Experiment gives MgGeO3 (phase not stated) a formation enthalpy of -1208.3 kJ/mol (298 K). We ran DFT-r2SCAN on clinoenstatite-type magnesium metagermanate and found that its formation energy is -2.4 eV per atom.

When SnGeO₃ in R-3 is calculated with DFT-r2SCAN, the crystallographic density Dx is 5.15 g/cm3, the energy above the convex hull of competing phases is 1 meV per atom and the E_coh per atom is 4.80 eV per atom.

When the (0001) Ga₆Au₂Ni surface in P-3m1 (slab: large) is calculated with DFT-r2SCAN, the COOH adsorption energy (r2SCAN) is -0.51 eV, the HCOO adsorption energy (r2SCAN) is -1.59 eV and the r²SCAN relative adsorption energy ΔΔE_ads(COOH − HCOO) is 1.080 eV.

We ran DFT-r2SCAN on TcRb₂O₄ in I4/mmm and found that its bulk modulus B0 is 63 GPa.

When Al₈ZnPt₄Ni₆Ti in I4/mmm is calculated with DFT-r2SCAN, the bulk modulus B0 is 190 GPa.

We ran DFT-r2SCAN on WNb₃₅N₁₈ in Cm and found that its formation energy is -1.0 eV per atom.

When Co₂ThCAs in Cmcm is calculated with DFT-r2SCAN, the cell volume per atom is 15 Å³/atom.

When PdGeSb in P213 is calculated with DFT-r2SCAN, the crystallographic density Dx is 8.02 g/cm3, the energy above the convex hull of competing phases is 143 meV per atom, the E_coh per atom is 3.68 eV per atom and the density of states at the Fermi level is 0.54 per eV per atom.

When the (11-20) SnPt₂Y surface in P6₃/mmc is calculated with DFT-r2SCAN, the WF is 4.1 eV.

When Ir₂MgO₆ in P4₂/mnm is calculated with DFT-r2SCAN, the magnetic moment is 0.0 μ_B/atom.

When IrRu₃B₄ in P-6m2 is calculated with DFT-r2SCAN, the modulus of rigidity (G) is 173 GPa and the modulus of elasticity in tension is 442 GPa.

We ran r2SCAN+U on barium nickel pyrophosphate (BaNiP₂O₇) in P-1 and found that its formation energy is -2.6 eV per atom.

When ScKS2 (R-3m) is measured, the volume is 22.76 Å³/atom (292 K, diffraction). We ran DFT-r2SCAN on ScKS₂ in R-3m and found that its cell volume per atom is 23 Å³/atom.

We ran DD-RSH-CAM with spin-orbit coupling on Ta₃CdMgTl₃O₁₄ in R-3m and found that its calculated bandgap difference (lowest direct − fundamental, DD-RSH-CAM) is 0.16 eV.

When AlLuCaO₄ in Pnma is calculated with an estimate of Ce³⁺'s light (r2SCAN+U ΔSCF and a learned potential's force constants), the estimated Ce³⁺ Stokes shift is 0.41 eV and the estimated bandwidth of each component of the Ce³⁺ emission doublet at 300 K is 268 meV.

When the (011) Te₇O₆F₃₀ surface in P-1 is calculated with r2SCAN+rVV10, the surface energy γ is 0.2 J m⁻².

We ran DFT-r2SCAN on CuZrGe in I4/mmm and found that its modulus of rigidity (G) is 86 GPa and its modulus of elasticity in tension is 214 GPa.

We ran r2SCAN+rVV10 on TmLuO₄ in P2₁/m and found that its formation energy is -3.3 eV per atom.

When the (0001) HfMg₂O₄ surface in R-3m is calculated with r2SCAN+rVV10 (remark: from the mean of two faces 1.9 eV apart), the semilocal IP is 6.51 eV and the electron affinity (semilocal DFT) is 1.89 eV.

We ran DFT-r2SCAN on inverse trirutile Cr2WO6 in P42/mnm and found that its modulus of rigidity (G) is 114 GPa and its modulus of elasticity in tension is 295 GPa.

We ran HSEsol on Ti2GeO6 in Ibam and found that its magnetic moment is 0.0 μ_B/atom.

When Hf₂Sc₂Bi₂N₃ in P-3m1 is calculated with DFT-r2SCAN, the crystallographic density Dx is 9.79 g/cm3, the energy above the convex hull of competing phases is 134 meV per atom, the E_coh per atom is 5.83 eV per atom and the density of states at the Fermi level is 0.35 per eV per atom.

We ran DFT-r2SCAN on Ga₂NiYCaSi in I-4m2 and found that its formation energy is -0.7 eV per atom.

Measurements on CuI (F-43m) find a bulk modulus of 36.6 GPa (powder, high-pressure neutron diffraction). When copper(I) iodide (CuI) in Pnma is calculated with DFT-r2SCAN, the bulk modulus B0 is 26 GPa.